Calculated properties

ordered AlP$_{0.8}$Sb$_{0.2}$(010) slab (Cm, no. 8), 7.9 Å film by HSE12s -> calculated band gap 1.81 eV
Fe$_3$Al$_2$Si$_3$ (P$\bar{1}$, no. 2) by AM05 -> calculated widest gap near the Fermi level 0.222 eV, calculated gap between filled and empty levels 0.222 eV; vs observed: band gap 0.18 eV (polycrystal, Arrhenius plot of resistivity)